DFT results

* NbSiAs in P4/nmm, (001)-plane biaxial strain: -3.6%: PBE atomic volume 15.5 Å3/atom; vs observed: unstrained NbSiAs (P4/nmm): volume = 16.04 Å³/atom (diffraction)
* ZnMgSe$_{2}$ in R-3m, (0001)-plane biaxial strain: -1%: PBE atomic volume 19.9 Å3/atom
* Al$_{2}$LaGe$_{2}$ in P-3m1, +1% [0001] uniaxial strain: AM05 atomic volume 22.0 Å3/atom; vs observed: unstrained Al2LaGe2 (P-3m1): volume = 22.43 Å³/atom (diffraction)
* w-AlN, P = 6 GPa: MEAM (force field) atomic volume 10.2 Å3/atom; vs observed: AlN (P63mc) at ambient pressure: volume = 10.43 Å³/atom (diffraction)
* fluorite-type LuH$_{2}$: PBE atomic volume 10.5 Å3/atom; vs observed: volume = 10.62 Å³/atom (diffraction)
* cubic ReO$_{3}$, P = 10 GPa: rev-vdW-DF2 atomic volume 13.1 Å3/atom; vs observed: ReO3 (Pm-3m) at ambient pressure: volume = 13.02 Å³/atom (diffraction)
* zinc-blende ZnS in F-43m: PBEsol atomic volume 19.2 Å3/atom; vs observed: volume = 20.51 Å³/atom (diffraction)
* Al$_{4}$PAsSb$_{2}$ in I-42m: PET-OMat-S+D3(BJ) (machine-learned potential) atomic volume 25.1 Å3/atom
* AlGa$_{3}$P$_{4}$ in I-42m: GFN1-xTB (tight binding) atomic volume 22.2 Å3/atom
* SiC in P3m1, (0001)-plane biaxial strain: -0.75%: PBE+D3(BJ) atomic volume 10.5 Å3/atom; vs observed: unstrained SiC (R3m): volume = 10.36 Å³/atom (diffraction)
* rock-salt CsF in Fm-3m: LDA atomic volume 24.6 Å3/atom; vs observed: volume = 27.11 Å³/atom (diffraction)
* NaH in Fm-3m: PBEsol atomic volume 13.7 Å3/atom; vs observed: volume = 14.53 Å³/atom (diffraction)
* AlCu$_{2}$Ag in P-3m1: EAM (force field) atomic volume 14.6 Å3/atom
* Pb in Fm-3m: LAK atomic volume 35.3 Å3/atom; vs observed: volume = 30.32 Å³/atom (diffraction)
* Nb2Hf2C3 in I4/mmm: r2SCAN atomic volume 13.4 Å3/atom
* fcc La in Fm-3m, (001)-plane biaxial strain: +1%: CHGNet 0.3.0 (machine-learned potential) atomic volume 37.3 Å3/atom; vs observed: unstrained La (Fm-3m): volume = 37.03 Å³/atom (diffraction)
* rock-salt KBr: PET-OMAD-S (machine-learned potential) atomic volume 35.1 Å3/atom; vs observed: volume = 35.94 Å³/atom (diffraction)
* B1 MgS: r2SCAN atomic volume 17.5 Å3/atom; vs observed: volume = 17.61 Å³/atom (diffraction)
* rock-salt ScP in Fm-3m: PBE atomic volume 18.7 Å3/atom; vs observed: volume = 18.74 Å³/atom (diffraction)
* SnSi3 in P3m1, +2% biaxial strain in the (0001) plane: LAK atomic volume 25.0 Å3/atom
* LaPb3Te4 in Pm-3m: rev-vdW-DF2 atomic volume 35.8 Å3/atom
* tetragonal TiPbO$_{3}$ in P4mm: PBEsol atomic volume 12.6 Å3/atom; vs observed: volume = 12.68 Å³/atom (298 K, diffraction)
* HgZn2Te3 in I-4m2: vdW-DF-C09 atomic volume 31.3 Å3/atom
* C15 Ir$_{2}$Ca: MS2 atomic volume 17.6 Å3/atom